DFT-PBEsol run on Ge2N4Sn (space group Imma), carbon-for-nitrogen substitution (next to 3 Ge and 1 Sn), 6.25% C-doped finished: lattice constant a = 6.013 Å, b-axis lattice constant = 6.076 Å, lattice parameter c = 8.536 Å, mean dopant-site bond length (CN = 4) = 2.069 Å, volumetric strain based on volume per atom = 0.866 %
DFT (LDA) run on tetragonal SrTiO3 (space group I4/mcm), N substituting for O (6-fold site), 16.7% N finished: lattice constant a = 5.451 Å, lattice parameter c = 7.849 Å, mean dopant-site bond length (CN = 2) = 1.973 Å, volumetric strain based on volume per atom = 1.874 %
DFT-PBEsol run on CN2Ti3 (space group P-3m1), hafnium-for-titanium substitution (next to 3 C and 3 N), substitution level 1/12 finished: lattice constant a = 3.017 Å, lattice parameter c = 7.389 Å, mean dopant-site bond length (CN = 6) = 2.186 Å, volumetric strain based on volume per atom = 2.142 %
DFT (LDA) run on Ta2O5 (ditantalum pentoxide) (space group Cmmm), chlorine-for-oxygen substitution (site 3 of 3), substitution level 1/20 finished: lattice constant a = 3.838 Å, b-axis lattice constant = 13.29 Å, lattice parameter c = 3.826 Å, mean dopant-site bond length (CN = 2) = 2.436 Å, volumetric strain based on volume per atom = 2.491 %
DFT-PBEsol run on CuAu-ordered AlGaN2 finished: lattice constant a = 3.142 Å, lattice parameter c = 4.423 Å
DFT-PBEsol run on AlHf (space group P-6m2) finished: lattice constant a = 3.016 Å, lattice parameter c = 4.832 Å, crystallographic density Dx = 8.965 g/cc, mean NN distance = 2.978 Å, Al–neighbour distance averaged over the 12 closest atoms = 2.997 Å; vs measured: AlHf (Cmcm): density 9.042 g/cm³ (X-ray)
DFT-PBE run on BP (boron monophosphide), sheet finished: lattice constant a = 3.216 Å, out-of-plane distance between the outermost atoms = 0.000 Å
DFT (LDA) run on Al3GaIn2N6 (space group P3m1) finished: lattice constant a = 3.002 Å, lattice parameter c = 14.88 Å
DFT-PBEsol run on MoO6W (space group P4cc), vanadium-for-tungsten substitution, substitution level 1/4 finished: lattice constant a = 5.252 Å, lattice parameter c = 7.970 Å, mean dopant-site bond length (CN = 5) = 1.830 Å, volumetric strain based on volume per atom = 2.005 %
DFT-r2SCAN run on tetragonal strontium disilicide finished: lattice constant a = 4.451 Å, lattice parameter c = 13.80 Å; vs measured: a = 4.438, c = 13.83 Å (α-ThSi2 type, high-pressure high-temperature synthesised form, X-ray diffraction)
r²SCAN+rVV10 run on Mo2STe3 (space group Imm2) finished: lattice constant a = 3.443 Å, b-axis lattice constant = 28.28 Å, lattice parameter c = 5.937 Å
DFT-PBE run on GaInN2 (space group R3m), oxygen-for-nitrogen substitution (next to 1 Ga and 3 In), substitution level 1/14 finished: lattice constant a = 3.393 Å, lattice parameter c = 16.79 Å, mean dopant-site bond length (CN = 4) = 2.147 Å, volumetric strain based on volume per atom = 0.746 %
DFT-r2SCAN run on Cd4Se3Te (space group P4/mmm), chlorine-for-tellurium substitution, substitution level 1/4 finished: lattice constant a = 4.090 Å, lattice parameter c = 11.53 Å, mean dopant-site bond length (CN = 6) = 2.933 Å, volumetric strain based on volume per atom = -1.142 %
DFT-PBEsol run on BiNaO6Sn2 (space group R3) finished: lattice constant a = 5.668 Å, lattice parameter c = 14.04 Å
DFT-PBEsol run on AuPt3 (space group Cmmm) finished: lattice constant a = 5.588 Å, b-axis lattice constant = 7.934 Å, lattice parameter c = 2.789 Å
DFT-r2SCAN run on Al3AsPSb (space group P3m1), silicon-for-aluminum substitution (next to 3 As and 1 Sb), 16.7% Si-doped finished: lattice constant a = 4.121 Å, lattice parameter c = 9.814 Å, mean dopant-site bond length (CN = 4) = 2.476 Å, volumetric strain based on volume per atom = -0.224 %
DFT-PBE run on BiBrO2Sr (space group Cmcm) finished: lattice constant a = 5.856 Å, b-axis lattice constant = 13.20 Å, lattice parameter c = 5.734 Å, crystallographic density Dx = 6.123 g/cc, mean NN distance = 2.525 Å, Br–neighbour distance averaged over the 20 closest atoms = 3.812 Å; vs measured: a = 5.768, b = 12.825, c = 5.646 Å (diffraction, on the paper's own axes)
DFT-PBE run on As4MoNb (space group C2/m) finished: lattice constant a = 9.182 Å, b-axis lattice constant = 3.417 Å, lattice parameter c = 6.837 Å, crystallographic density Dx = 8.142 g/cc, mean NN distance = 2.773 Å, interaxial angle β in the conventional cell = 111.7 °
DFT-r2SCAN run on HfAl3 (hafnium trialuminide) (space group C2/m) finished: lattice constant a = 5.618 Å, b-axis lattice constant = 5.618 Å, lattice parameter c = 8.980 Å
DFT-PBEsol run on tetragonal AuCl3Cs perovskite finished: lattice constant a = 7.322 Å, lattice parameter c = 10.83 Å; vs measured: a = 7.495, c = 10.88 Å (tetragonal distorted perovskite, powder X-ray diffraction)
DFT-PBE run on Li2NbO6Ta (space group R3), titanium-for-tantalum substitution, substitution level 1/4 finished: lattice constant a = 5.179 Å, lattice parameter c = 13.95 Å, mean dopant-site bond length (CN = 6) = 1.998 Å, volumetric strain based on volume per atom = -0.402 %
DFT (LDA) run on InGa3O6 (space group R3), Cd substituting for Ga (site 2 of 3), 1 in 12 finished: lattice constant a = 5.123 Å, lattice parameter c = 13.72 Å, mean dopant-site bond length (CN = 6) = 2.206 Å, volumetric strain based on volume per atom = 2.545 %
DFT-PBE run on Al2GaN3 (space group P3m1), magnesium-for-aluminum substitution (site 1 of 4), 25% Mg-doped finished: lattice constant a = 3.175 Å, lattice parameter c = 15.72 Å, mean dopant-site bond length (CN = 4) = 2.065 Å, volumetric strain based on volume per atom = 3.903 %
DFT-PBE run on Ni5Te8 (space group P-3m1), zinc-for-nickel substitution (site 3 of 3), substitution level 1/10 finished: lattice constant a = 7.900 Å, lattice parameter c = 5.313 Å, mean dopant-site bond length (CN = 8) = 2.750 Å, volumetric strain based on volume per atom = 0.857 %